DFT results

Compound & Method & Volume [Å³ per atom] & measured \\
\hline
diamond (carbon) & SCAN & 5.6 & volume 5.67 Å³/atom (293 K, diffraction) \\